First-principles data

## HfTaS2Se2 (space group C2/m), -1.5% biaxial strain in the (100) plane
HSE06+D3(BJ) results
average DOS within approximately ±0.2 eV of the Fermi level: 0.245 states/eV per atom

## MgIr2O6 (space group Cmmm, no. 65)
LDA results
remark: doubtful: it includes the strain energy of another functional's geometry
energy relative to the P42/mnm ordering: 29.72 meV atom⁻¹

## TaRhNiZn (space group I-4m2, no. 119), at the lattice parameters of TaRhPtZn
r2SCAN results
maximum atom-resolved spin moment: 0.000 Bohr magnetons

## Fe2Pd3Pt2Ni (space group Amm2, no. 38), -4.5% [010] uniaxial strain, lateral dimensions fixed
r2SCAN results
average DOS within approximately ±0.2 eV of the Fermi level: 0.796 states/eV per atom
degree of spin polarisation around EF: -51.42 %
maximum atom-resolved spin moment: 3.182 Bohr magnetons
σ_uniaxial (tensile > 0): -20.53 GPa

## LaCo2P (space group Cmmm, no. 65)
MACE-MPA-0 (machine-learned potential) results
heat of formation: -0.63 eV atom⁻¹

## Ag (space group Im-3m), at 5 GPa
r2SCAN results
average volume per atom: 16.7 A^3/atom
experiment: Ag (Fm-3m) at ambient pressure: volume = 17.06 Å³/atom (diffraction)

## PtSSe (space group P6_3mc, no. 186), at the lattice parameters of HfSSe
SCAN results
hole effective mass mh* harmonically averaged over directions: 1.212 m_e

## LiTiRhPb (space group F-43m, no. 216), at the lattice parameters of LiZrRhPb
HSE06 results
bulk modulus: 90 GPa

## ZrSi2 (space group Cmcm), +2.25% uniaxial strain along [100]
r2SCAN results
total energy per atom referenced to zero strain: 5.387 meV atom⁻¹
σ_uniaxial (tensile > 0): 4.538 GPa

## BiAlO3 (space group P2_1/m, no. 11)
GAM results
arithmetic mean of the Voigt and Reuss shear moduli: 36.99 GPa
polycrystalline Young's modulus (Hill): 93.37 GPa
VRH Poisson's ratio: 0.262
longitudinal sound velocity vl (polycrystalline): 4.157 km s⁻¹
S-wave velocity of the polycrystalline material: 2.360 km s⁻¹

## tetragonal hafnium(IV) oxide
PBEsol results
elastic tensor component C33: 321.6 GPa
elastic tensor component C44: 24.29 GPa
VRH Poisson's ratio: 0.345
experiment: HfO2 (phase not stated): Poisson's ratio = 0.2

## Pt2GaSi (space group P2_1/m, no. 11)
MACE-MPA-0 (machine-learned potential) results
heat of formation: -0.72 eV atom⁻¹

## Y6Ga2O (space group Fm-3m, no. 225)
AM05 results
average DOS within approximately ±0.2 eV of the Fermi level: 0.800 states/eV per atom

## stannite Cu2CdSiTe4
HSE06 results
lattice parameter a: 6.162 Å
lattice parameter c: 11.92 Å
crystal density: 5.710 g cm⁻³
mean nearest-neighbour (NN) spacing: 2.592 Å
minimum distance from Cd to its nearest neighbors: 2.849 Å
longest Cd bond length in the first coordination shell: 2.849 Å
experiment: a = 6.11, c = 11.811 Å (stannite, 300 K), density = 5.8811 g/cm³ (tetragonal, calculated from X-ray cell)

## HoNi3B2 (space group P6/mmm, no. 191)
r2SCAN results
remark: not the ground state
net magnetic moment μ: 0.62 μ_B/atom

## NiRh7Pd2 (space group C2, no. 5), (001) in-plane biaxial strain of +1.6%
HISS results
average DOS within approximately ±0.2 eV of the Fermi level: 0.391 states/eV per atom
degree of spin polarisation around EF: -64.03 %
maximum atom-resolved spin moment: 1.603 Bohr magnetons

## Co4Pd3Ni2 (space group C2/m, no. 12)
PET-OMat-S (machine-learned potential) results
average volume per atom: 12.5 A^3/atom

## silver sesquioxide (space group Fdd2, no. 43), under +3.38% shear between [010] and [001]
HSE06 results
mean nearest-neighbour (NN) spacing: 1.960 Å
minimum distance from Ag to its nearest neighbors: 1.938 Å
longest Ag bond length in the first coordination shell: 2.044 Å

## Ag2HgSiS4 (space group Pmn2_1, no. 31), (001) in-plane biaxial strain of -4.5%, no out-of-plane cell relaxation
WC results
computed smallest direct gap: 0.634 eV

## RhAg2Cu3 (space group P3m1, no. 156)
PBEsol results
average DOS within approximately ±0.2 eV of the Fermi level: 0.633 states/eV per atom

## Co2Zn2SnGe (space group Amm2)
PBEsol results
average DOS within approximately ±0.2 eV of the Fermi level: 0.645 states/eV per atom

## ZrLiGe (space group I4/mmm, no. 139)
HSE06 results
remark: doubtful: it includes the strain energy of another functional's geometry
heat of formation: -0.66 eV atom⁻¹

## BaCu2SiSe4 (space group I222), +1.6% uniaxial strain along [100]
PBEsol results
average volume per atom: 24.3 A^3/atom

## SnSi6C3Ge4 (space group Cm, no. 8)
LDA results
average DOS within approximately ±0.4 eV of the Fermi level: 0.185 states/eV per atom

## MnNi2As (space group P4/mmm, no. 123), (001) in-plane biaxial strain of -2.4%
PBEsol results
εzz (z normal to the (001) plane): 2.273 %

## Ga7P6Sb (space group R3m, no. 160)
HSE06 results
computed VBM–CBM gap: 0.64 eV

## LaPdGa (space group P-6m2, no. 187)
r2SCAN results
lattice parameter a: 4.468 Å
lattice parameter c: 3.998 Å
crystal density: 7.570 g cm⁻³
mean nearest-neighbour (NN) spacing: 2.807 Å

## Mg8SSe7 (space group P3m1), -4.5% biaxial strain in the (0001) plane
HSE06 results
lattice parameter a: 4.007 Å
lattice parameter c: 28.11 Å
crystal density: 3.311 g cm⁻³
mean nearest-neighbour (NN) spacing: 2.503 Å
minimum distance from Mg to its nearest neighbors: 2.437 Å
longest Mg bond length in the first coordination shell: 2.560 Å

## Pb3CdS4 (space group R-3m)
PET-OMAD-S (machine-learned potential) results
elastic tensor component C44: 34.56 GPa
VRH Poisson's ratio: 0.325
longitudinal sound velocity vl (polycrystalline): 3.497 km s⁻¹
S-wave velocity of the polycrystalline material: 1.779 km s⁻¹
Debye temperature ΘD from the average sound velocity: 205.5 K

## SrMoAsO2 (space group P4/mmm)
PBEsol results
average volume per atom: 16.2 A^3/atom

## MnNi5 (space group P-62m, no. 189), (0001) in-plane biaxial strain of -1.5%
PBEsol+DMFT results
largest paramagnetic-state d-shell local moment at long times: 3.300 Bohr magnetons
largest unscreened (instantaneous) d-shell local moment: 3.515 Bohr magnetons

## WNi4Al3 (space group I4/mmm, no. 139), -2% [001] uniaxial strain
EAM (force field) results
average volume per atom: 13.6 A^3/atom